ZnMg2I6 in C2/m by HSE06+D3 (remark: without LO-TO splitting) -> highest Γ-point phonon frequency 253 1/cm
Ni2Co in I4/mmm, -0.5% (001) biaxial strain by EAM (force field) (remark: without LO-TO splitting) -> highest Γ-point phonon frequency 264 1/cm
gadolinium indate (GdInO3) in R-3c by MACE-MPA-0 (machine-learned potential) (remark: without LO-TO splitting) -> highest Γ-point phonon frequency 609 1/cm [observed: GdInO3 (P63cm): highest zone-centre phonon = 607 cm⁻¹ (powder, Raman scattering)]
nickel disilicide (NiSi2) in Fm-3m, +1% (001) biaxial strain by MACE-MPA-0 (machine-learned potential) (remark: without LO-TO splitting) -> highest Γ-point phonon frequency 277 1/cm